[DFT-PBEsol] wurtzite-derived MgGeN2: lattice parameter a = 5.502 Å, unit cell dimension b = 6.625 Å, length of lattice vector c = 5.177 Å, mass density = 4.399 g/cm³, nearest-neighbor distance averaged over all atoms = 1.914 Å, shortest nearest-neighbor distance = 1.854 Å; vs measured: a = 5.502, b = 6.625, c = 5.184 Å (293 K, powder XRD, on the paper's own axes), density = 4.41 g/cm³ (X-ray density, X-ray powder diffraction)
[RPBE] zincblende GaP, neutral Ga-on-P antisite, supercell of 32 atoms, under gallium-rich conditions (remark: doubtful: it includes the strain energy of another functional's geometry): formation energy E_f = 2.22 eV